DFT results

Compound	Space group	Case	Theory	Volume [Å3/atom]	experiment
V8NiPd	Cmmm	-	r2SCAN+rVV10	13.0	-
GeSi2	P-3m1	-3% biaxial strain in the (0001) plane	r2SCAN meta-GGA	19.9	-
Cd5SSeTe3	R3m	-1.6% uniaxial strain along [0001]	Stillinger-Weber (force field)	30.5	-
ordered Hg0.5Zn0.5S	R3m	-	SCAN+rVV10	22.1	-
Ti3C2N	I4/mmm	-	SevenNet-l3i5 (machine-learned potential)	10.1	-
LiTaPtZn	F-43m	-	DFT-LDA	13.9	-
ordered MgS0.2Se0.8	Immm	-	r2SCAN-L	19.6	-
Ge5C3	R3m	-	HISS	15.0	-
YCu3AgZn2	Fmm2	-	PET-OMat-S (machine-learned potential)	15.8	-
Ca2MgNBi	P4/mmm	-	MS2	21.3	-
Mg2ZnC3N6	C2/m	-	PET-OMat-S (machine-learned potential)	11.1	-
YGa2	Cmcm	-	HSE06 hybrid DFT	21.4	YGa2 (P6/mmm): volume = 21.10 Å³/atom (diffraction)